DFT results

rhombohedral ordered Mg₀.₅Hg₀.₅S (R3̄m, #166) by WC → directionally averaged hole effective mass (harmonic mean) 0.990 m0, C11 59.52 GPa, C12 29.81 GPa, C13 34.36 GPa, C33 199.2 GPa
rhombohedral Al₂B₃P₄Sb (R3m, #160) by HSE06 → mean atomic volume 16.3 A^3/atom
CaNiSiGe2 (I4mm) by PET-OMat-S (machine-learned potential) → C44 41.57 GPa, Poisson's ratio (Hill) 0.320, longitudinal sound velocity v_l (polycrystalline) 5.053 km/s, polycrystalline shear wave velocity 2.599 km/s, Debye temperature from elastic constants 332.0 K
GaVO4 (P2/c) by HSE06 → calculated bandgap energy 2.91 eV
monoclinic TeBr₃ (Cm, #8) by LDA → calculated bandgap energy 1.99 eV
tetragonal YSc₂Au₃ (P4/mmm, #123) by r2SCAN → mean atomic volume 20.5 A^3/atom
tetragonal magnesium boron nitride (P4/mmm, #123) by PET-OMat-S (machine-learned potential) → lowest zone-center optical phonon frequency (negative if imaginary) 147.2 1/cm, lattice thermal conductivity at room temperature, averaged over x, y and z 13.06 W m-1 K-1, basal-plane (⊥ c) lattice thermal conductivity at room temperature 15.45 W m-1 K-1, phonon thermal conductivity along the c-axis at room temperature 8.266 W m-1 K-1, κ_l,avg (300 K, no isotope scattering) 13.42 W m-1 K-1
K2LiYI6 (Fm-3m) by HSE06 (remark: without LO-TO splitting) → ω_max(Γ) 192 1/cm
orthorhombic GaSeS (Pmna, #53) by PBEsol (remark: doubtful: it relaxed to a cell whose proportions differ from the given one's by over 8%) → compression modulus 35 GPa
tetragonal silver gallium telluride (I4̄2d, #122), ε_[110] = -2.25%, uniaxial by HSE06 → calculated bandgap energy 1.23 eV [experiment: unstrained AgGaTe2 (I-42d): band gap = 1.15 eV]
tetragonal V₃Cu₂ (I4/mmm, #139), 9 GPa by PBEsol → lowest zone-center optical phonon frequency (negative if imaginary) 161.3 1/cm
monoclinic C₃IN (P2₁/m, #11) by r²SCAN0 → calculated bandgap energy 5.20 eV
rhombohedral Ga₂Al₅As₅Bi₂ (R3m, #160) by HSE06 → calculated bandgap energy 0.00 eV
SrIrZn2 (R3m), -3% biaxial strain in the (0001) plane by SG4 → DOS within ~0.2 eV of E_F 0.432 states/eV per atom, average Fermi velocity 4.157 10⁵ m/s, energy relative to the unstrained structure 29.66 meV per atom, average in-plane stress (tensile positive) -7.119 GPa
tetragonal LaZnSi (I4̄m2, #119), cell parameters taken from LaAuSi by vdW-DF2 → calculated bandgap energy 0.00 eV
tetragonal BaNbNO₂ (P4mm, #99) by PBEsol (remark: without LO-TO splitting) → ω_max(Γ) 751 1/cm
orthorhombic Cs₂SnP₂ (Ibam, #72) by PBEsol → average electron effective mass 0.85 m0
Mg2Zn3S4Te (R3m), -0.75% biaxial strain in the (0001) plane by HSE06 → lattice strain perpendicular to the (0001) planes 0.462 %
HfCd (P4/nmm) by PBEsol → resistivity ρ at 300 K 20.8 uOhm cm
tetragonal Ca₂RhLiN (P4/mmm, #123), cell parameters taken from Ca₂RhAgN by HSE06 → DOS within ~0.2 eV of E_F 0.401 states/eV per atom
tetragonal ordered Ti₂Ni₂InSb₀.₅P₀.₅ (I4̄, #82) by HSE06 (remark: without LO-TO splitting) → ω_max(Γ) 320 1/cm
tetragonal ordered CuIn₀.₅Al₀.₅S₂ (I4̄2m, #121) by HSE06 (remark: without LO-TO splitting) → ω_max(Γ) 454 1/cm
trigonal hafnium molybdate (P3̄m1, #164), -3.6% biaxial strain in (0001), no Poisson relaxation by rVV10 (remark: doubtful: it relaxed to a cell whose proportions differ from the given one's by over 8%) → lowest zone-center optical phonon frequency (negative if imaginary) -74.54 1/cm
orthorhombic NbMoAs₂ (Imm2, #44) by r2SCAN → ΔH_f -0.53 eV per atom
CuAg3Si2Se6 (P1), at 1 GPa by DD-r²SCANH → calculated minimum direct band gap 1.961 eV
tetragonal Zr₂NbAuN (P4/mmm, #123) by PBEsol → ΔH_f -0.95 eV per atom
orthorhombic barium aluminate (Ama2, #40), +1% (001) biaxial strain by MACE-MPA-0 (machine-learned potential) → mean atomic volume 15.6 A^3/atom [experiment: unstrained BaAl2O4 (P6322): volume = 14.82 Å³/atom (diffraction)]
tetragonal Nb₃FeRh₂ (P4/mmm, #123) by PBEsol+SOC → DOS within ~0.2 eV of E_F 1.022 states/eV per atom, highest spin magnetic moment among all atomic sites 0.394 Bohr magnetons, largest absolute orbital contribution to an atom's magnetic moment 0.019 Bohr magnetons
LiSr2AgSb2 (P-6m2) by AM05 → ΔH_f -0.83 eV per atom
hexagonal SrZn₅ (P6/mmm, #191) by optB88-vdW → mean atomic volume 18.8 A^3/atom [experiment: SrZn5 (Pnma): volume = 19.59 Å³/atom (diffraction)]
tetragonal AlLaSn (I4/mmm, #139) by SevenNet-0 (machine-learned potential) → lowest zone-center optical phonon frequency (negative if imaginary) 56.55 1/cm
orthorhombic Hf₃VCN₃ (Pmmm, #47), cell parameters taken from Hf₃TiCN₃ by r2SCAN (remark: doubtful) → magnetic moment 0.28 μB/atom